| Compound | Space group | System | Method | Result | observed |
|---|---|---|---|---|---|
| monoclinic HfO2 | P21/c | - | r2SCANh, of the electrons alone, at long wavelengths | optical birefringence 0.079; index of refraction (n) 2.084 | HfO2 (monoclinic, P21/c): refractive index = 2.03 (film, at 550 nm, spectroscopic ellipsometry) |
| Zn₂BeO₃ | Imm2, orthorhombic | - | HSE06 | calculated minimum direct band gap 3.57 eV; crystal density 5.22 g cm⁻³; energy relative to competing phases 76 meV atom⁻¹ | - |
| SrCu₂Si₂ | I4/mmm, tetragonal | - | PBEsol | cell volume per atom 17 Å³/atom | volume = 17.64 Å³/atom (diffraction) |
| Mn₃Fe | Immm, orthorhombic | (001) face | r2SCAN+rVV10 | surface formation energy 2.5 J m-2 | - |
| Tl2AlF5 | P4/mmm | gap: HSE06, wavelength: 589, thickness: 500 | HSE06 (with r2SCAN's spin-orbit coupling added) | calculated band gap including spin-orbit coupling 4.68 eV; calculated offset of the smallest direct gap above the band gap in the presence of spin-orbit interaction 0.08 eV | - |
| 1:2 ordered perovskite Ba₃MgTa₂O₉ | - | - | r2SCAN | κL along a at 300 K (BTE, r2SCAN) 6.37 W m-1 K-1; component of the lattice thermal conductivity tensor along b at 300 K (DFT-r2SCAN, BTE) 6.37 W m-1 K-1; c-axis lattice thermal conductivity at 300 K from the Boltzmann transport equation with r2SCAN 5.56 W m-1 K-1; phonon mean free path at which the normalized cumulative κL reaches 0.5 (BTE with r2SCAN, T = 300 K) 28.2 nm; κL (avg., isotopically pure, 300 K, r2SCAN-BTE) 6.13 W m-1 K-1; fractional four-phonon contribution to the inverse lifetime of heat-carrying phonons at 300 K from Boltzmann transport theory at the r2SCAN level 5.8 % | - |
| SbTe2 | P-3m1 | - | r2SCAN | rms group velocity of electrons at the Fermi energy 10.87 10⁵ m/s; ωp (E ∥ a) 7.08 eV; plasma frequency along the b axis 7.08 eV; unscreened plasma frequency along c 8.31 eV | - |
| AgCd2AlS4 | Pmn21 | - | r2SCAN | bulk modulus K 64 GPa | - |